Calculated properties

1. tetragonal RbAg2H2F [I4/mmm], same cell size and shape as RbK2H2F: DFT (PBEsol) frequency of the lowest Γ-point optical mode (negative values denote imaginary frequencies) -550.8 cm^-1, average ε_∞ 5.962, orientationally averaged refractive index in the long-wavelength limit 2.442, signed birefringence (n_ε − n_ω) -1.048
2. orthorhombic Sr2AgAuAsPO8 [Amm2]: MACE-MPA-0 (machine-learned potential) K_0 81 GPa
3. rhombohedral W2GaC [R3m], under biaxial strain of -1.2% in the (0001) plane: HSE06 hybrid DFT mean density of states in a window of roughly ±0.2 eV centred on E_F 0.461 states/eV per atom, average Fermi velocity 5.352 10⁵ m/s, E_strained − E_unstrained 3.482 meV per atom, direction-averaged in-plane stress σ_ip (positive for tension) -3.109 GPa
4. trigonal Pt3Cd2Cu [P-3m1]: r2SCAN meta-GGA mean density of states in a window of roughly ±0.2 eV centred on E_F 0.513 states/eV per atom, direction-averaged Drude plasma frequency 6.688 eV, intraband plasma frequency ω_p (E ∥ ab) 6.816 eV, c-axis unscreened plasma energy 6.424 eV, ρ × λ (directional average) 8.421 10⁻¹⁶ Ω m², bulk resistivity × MFP, basal plane 7.474 10⁻¹⁶ Ω m²
5. orthorhombic MgPt2Ni [Cmmm], shear strain of +4.5% between the [010] and [100] directions: MACE-MPA-0 (machine-learned potential) E_strained − E_unstrained 8.631 meV per atom, tangential stress 4.259 GPa
6. tetragonal Fe2PtPd [P4/mmm], under biaxial strain of +1.6% in the (001) plane: DFT-LDA atomic volume 13.1 Å³ per atom
7. cubic Sr3AsBr3 [Pm-3m]: r2SCAN+SOC E_form -2.19 eV atom⁻¹
8. Sc2AlN3 [P-3m1], +2.4% biaxial strain in the (0001) plane, other dimensions held: DFT (PBEsol) E_strained − E_unstrained 19.86 meV per atom, direction-averaged in-plane stress σ_ip (positive for tension) 12.48 GPa
9. Pd2NiGa [P4/mmm]: r2SCAN meta-GGA calculated bandgap energy 0.00 eV
10. tetragonal NbSbP2O10 [P4mm], under biaxial strain of +1.6% in the (001) plane: DFT (PBEsol) atomic volume 12.0 Å³ per atom
11. orthorhombic Li2TiO3 [Cmmm]: r2SCAN+D3(BJ)-ATM highest Γ-point phonon frequency of the simulation cell 713.6 cm^-1
12. tetragonal BeZnS2 [I-42d]: PET-OMAD-S (machine-learned potential) frequency of the lowest Γ-point optical mode (negative values denote imaginary frequencies) 112.7 cm^-1, average lattice thermal conductivity at 300 K 21.35 W m-1 K-1, phonon thermal conductivity κ_ph in the plane normal to c at 300 K 21.88 W m-1 K-1, c-axis lattice thermal conductivity at 300 K 20.30 W m-1 K-1, average κ_L at 300 K (isotopically pure) 22.79 W m-1 K-1
13. Ta2Nb7 [C2/m], -2% biaxial strain in the (100) plane: r2SCAN meta-GGA frequency of the lowest Γ-point optical mode (negative values denote imaginary frequencies) 85.43 cm^-1
14. monoclinic ScYO4 [Cm]: OFR2 (remark: doubtful) harmonic mean of the directional hole effective masses 1.906 mₑ
15. Ga2O3 [Pbcn], -0.5% biaxial strain in the (010) plane: HSE06 hybrid DFT frequency of the lowest Γ-point optical mode (negative values denote imaginary frequencies) 138.6 cm^-1
16. ScVB4 [Immm]: MS0 mean density of states in a window of roughly ±0.2 eV centred on E_F 0.190 states/eV per atom
17. orthorhombic BaSrCdAs2 [Cmc21], under biaxial strain of -1% in the (001) plane: DFT (PBEsol) calculated bandgap energy 0.57 eV
18. tetragonal Ag2CdSiSe4 [I-42m], uniaxially strained by +0.5% along [001]: SevenNet-l3i5+D3(BJ) (machine-learned potential) E_strained − E_unstrained 0.046 meV per atom, uniaxial stress (tension positive) 0.121 GPa
19. HgGeF6 [R-3m], on the lattice of HgHfF6: DFT (PBEsol) mean nearest-neighbour distance 1.900 Å, average of the 6 shortest interatomic distances from the Ge site 1.833 Å
20. wurtzite BP [P63mc]: PET-OMat-S+D3(BJ) (machine-learned potential) atomic volume 11.4 Å³ per atom; vs experiment: BP (F-43m): volume = 11.77 Å³/atom (diffraction)
21. ε-Ti2N [P42/mnm], +1.5% uniaxial strain along [110]: HSE06 hybrid DFT (remark: without LO-TO splitting) ω_max(Γ) 661 cm^-1
22. monoclinic Sc3In3Al2N8 [P2/m]: r2SCAN+D3(BJ) average ε_∞ 7.492, orientationally averaged refractive index in the long-wavelength limit 2.737
23. orthorhombic KLaZr2O6 [Imm2]: MACE-MPA-0+D3(BJ) (machine-learned potential) frequency of the lowest Γ-point optical mode (negative values denote imaginary frequencies) -92.45 cm^-1
24. tetragonal ZrTi2PdO [I4/mcm]: LAK mean density of states in a window of roughly ±0.2 eV centred on E_F 0.774 states/eV per atom